Simulation summary

r²SCAN gives an aluminum substitutional on arsenic (Al(As)) in CdAs₂ [I4₁22] (1/16 substitution) a unit-cell parameter c of 4.724 Å, a mean dopant–neighbour distance over the 4 closest atoms of 2.623 Å and a per-atom volume change ΔV/V0 of 0.611 %. r²SCAN gives ZrCuAu₂Te₄ [Fmm2] a unit-cell parameter c of 12.43 Å, a mass per unit volume of 7.224 g/cm3, a mean distance to the closest neighbouring atom of 2.638 Å and a mean interatomic distance between zirconium and its 4 nearest neighbouring atoms of 2.778 Å. HSE06 predicts that CdAg₂SiTe₄ [Fmm2] has a unit-cell parameter c of 12.77 Å, a mass per unit volume of 5.677 g/cm3, a mean distance to the closest neighbouring atom of 2.639 Å and a mean interatomic distance between silver and its 4 nearest neighbouring atoms of 2.786 Å. r²SCAN predicts that keatite (SiO2) [P43212] (remark: doubtful) has a unit-cell parameter c of 8.854 Å. Measurements on it find a = 7.462, c = 8.596 Å (powder, 298 K, synchrotron X-ray diffraction). r²SCAN predicts that a tin substitutional on indium (Sn(In)) in InZn₂Mg₅ [Fmmm] (1/4 substitution) has a unit-cell parameter c of 13.15 Å, a mean dopant–neighbour distance over the 10 closest atoms of 3.058 Å and a per-atom volume change ΔV/V0 of 0.273 %. PBEsol gives AgDyTe₂ [P-42₁m] (remark: doubtful) a unit-cell parameter c of 4.704 Å. r2SCAN+D3(BJ) predicts that a bismuth substitutional on tellurium (Bi(Te)) (site 5 of 5) in ordered Sb₂S₀.₅Te₂.₅ [Pm] (10% Bi substitution) (remark: doubtful) has a unit-cell parameter c of 10.46 Å and a per-atom volume change ΔV/V0 of -0.030 %. r²SCAN predicts that a gold substitutional on tin (Au(Sn)) in TiSn₂O₄ [P4₂/mbc] (1/8 substitution) has a unit-cell parameter c of 5.948 Å, a mean dopant–neighbour distance over the 3 closest atoms of 2.531 Å and a per-atom volume change ΔV/V0 of -2.633 %. r²SCAN predicts that Ni2PdSn4 [C2/m] has a unit-cell parameter c of 9.244 Å, a mass per unit volume of 8.691 g/cm3, a mean distance to the closest neighbouring atom of 2.618 Å and a mean interatomic distance between palladium and its 8 nearest neighbouring atoms of 2.739 Å. r²SCAN predicts that In₃Au₂Pd₃ [P6₃/mcm] (remark: doubtful: two programs disagree under PBEsol) has a unit-cell parameter c of 5.497 Å. r²SCAN gives In substituting for Ga (4-fold site) in Ba2CuGa3Ge4 [C222] (1 in 9) a unit-cell parameter c of 10.24 Å, a mean dopant–neighbour distance over the 4 closest atoms of 2.742 Å and a per-atom volume change ΔV/V0 of 1.322 %. PBEsol predicts that a tin substitutional on sulfur (Sn(S)) in chalcopyrite AlAgS₂ (25% Sn substitution) has a unit-cell parameter c of 10.27 Å, a mean dopant–neighbour distance over the 4 closest atoms of 2.715 Å and a per-atom volume change ΔV/V0 of 3.102 %. r2SCAN+D3(BJ) predicts that CdI2-type NiO₂ (remark: doubtful) has a unit-cell parameter c of 4.394 Å. PBEsol predicts that a zirconium substitutional on mercury (Zr(Hg)) in cinnabar-type HgTe (1/12 substitution) has a unit-cell parameter c of 10.45 Å and a mean dopant–neighbour distance over the 2 closest atoms of 2.881 Å. r2SCAN+D3(BJ) predicts that a bromine substitutional on selenium (Br(Se)) (site 3 of 4) in ordered Hf₀.₇₅Ti₀.₂₅Se₂ [P-3m1] (1/24 substitution) (remark: doubtful) has a unit-cell parameter c of 24.69 Å. r²SCAN predicts that TaP [I4₁md] (remark: doubtful: the k-mesh, or the interpolation on it, may be too coarse) has a unit-cell parameter c of 11.44 Å. Measurements on it find a = 3.319, c = 11.341 Å (NbAs type). r²SCAN predicts that NiPd₆Mn [P4/mmm] (remark: doubtful: the run may have ended in a false, metastable or unconverged electronic or spin state) has a unit-cell parameter c of 7.746 Å. HSE06 gives Hf₂FeLiO₆ [R3] (remark: doubtful: two programs disagree under PBEsol) a unit-cell parameter c of 13.96 Å. r2SCAN+rVV10 gives a sodium substitutional on indium (Na(In)) in Bi2Te3-type In₂Te₃ (1/14 substitution) (remark: doubtful: the cells may differ in a second way, such as a distortion that only some of them made, so their differences needn't come from the stated change) a unit-cell parameter c of 29.09 Å and a per-atom volume change ΔV/V0 of 1.083 %. r²SCAN predicts that a zinc substitutional on palladium (Zn(Pd)) (site 2 of 4) in Bi₂Pd₉Pt [P4/mmm] (1/18 substitution) has a unit-cell parameter c of 12.33 Å, a mean dopant–neighbour distance over the 12 closest atoms of 2.873 Å and a per-atom volume change ΔV/V0 of 0.514 %. r²SCAN predicts that a thallium substitutional on lead (Tl(Pb)) (site 1 of 2) in Pb₃O₄ [Pbam] (8.33% Tl substitution) has a unit-cell parameter c of 3.470 Å, a mean dopant–neighbour distance over the 6 closest atoms of 2.291 Å and a per-atom volume change ΔV/V0 of -0.916 %. HSE06 predicts that a tellurium substitutional on chlorine (Te(Cl)) in SrH₁₂O₆Cl₂ [P321] (1/4 substitution) (remark: doubtful: two programs disagree under PBEsol) has a unit-cell parameter c of 4.198 Å. r²SCAN predicts that a germanium substitutional on aluminum (Ge(Al)) in AlMnF₅ [Cmcm] (1/6 substitution) (remark: doubtful: two programs disagree under PBEsol) has a unit-cell parameter c of 9.576 Å. PBEsol predicts that a cerium substitutional on titanium (Ce(Ti)) in TiS₂ [I4₁/amd] (1/8 substitution) has a unit-cell parameter c of 9.835 Å, a mean dopant–neighbour distance over the 6 closest atoms of 2.673 Å and a per-atom volume change ΔV/V0 of 7.335 %.